Compound & Space group & Case & Functional & Remark & Result & measured \\
\hline
CHf₄N₂ & No. 12 & - & r2SCAN meta-GGA & - & E_f -1.38 eV per atom & - \\
C₅Ga₂NaTa₆ & No. 156 & - & r2SCAN meta-GGA & - & atomic volume 13.6 Å³/atom & - \\
CaN₂SiTi₃ & No. 129 & - & r2SCAN meta-GGA & - & atomic volume 14.7 Å³/atom & - \\
Ag₃F₆In & No. 132 & - & r2SCAN+rVV10 & or more & hole effective mass in the heaviest direction 50 m_e & - \\
Nb₂₁S₄₃Ti₂ & No. 146 & - & r2SCAN+rVV10 & - & energy cost of exfoliation per unit area (ΔE_exf) 16.1 meV/Å² & - \\
AgCu₂S₂TaTe₂ & No. 35 & Hᵢ center & the study of a defect (r2SCAN, against HSE06's band edges) & - & defect formation energy at mid-gap under the most favorable growth conditions 2.00 eV & - \\
GaCH₃Te & No. 156 & - & r2SCAN+rVV10 & - & atomic volume 15.8 Å³/atom & - \\
Bi₁₁GdGe₁₂Te₃₆ & No. 143 & - & r2SCAN+rVV10 & - & atomic volume 34.2 Å³/atom & - \\
Li₂Se₂Zn (011) surface & No. 25 & - & r2SCAN+rVV10 & may be polar & surface energy 0.54 J/m^2 & - \\
Ag₃CrF₆ & No. 167 & - & PBE0 & the magnetic order is undecided & magnetic moment 0.30 μB per atom & - \\
Fe₂InTc & No. 63 & - & r2SCAN meta-GGA & the magnetic order is undecided & maximum on-site magnetic moment 2.96 μ_B; J_s 1.02 T; unsigned degree of spin polarisation at E_F 31 %; energy of the lowest non-ferromagnetic order relative to the ferromagnetic state 0.0 meV per magnetic atom & - \\
Bi₂C₂GaTi₄ & No. 194 & - & r2SCAN meta-GGA & - & atomic volume 17.2 Å³/atom & - \\
Al₂BaMg₂N₄ & No. 83 & - & r2SCAN meta-GGA & - & magnetic moment 0.00 μB per atom & - \\
MnPd₂Sn & No. 225 & - & r2SCAN meta-GGA & - & atomic volume 16.3 Å³/atom & volume = 16.25 Å³/atom (diffraction) \\
BeCs₂SiTe₄ & No. 5 & - & r2SCAN meta-GGA & - & calculated density 4.25 g/cm3; energy above the lowest-energy combination of other phases 1 meV per atom; atomisation energy per atom 3.12 eV per atom & - \\
Bi₂Tl & No. 191 & - & r2SCAN+rVV10 & - & atomic volume 31.2 Å³/atom & - \\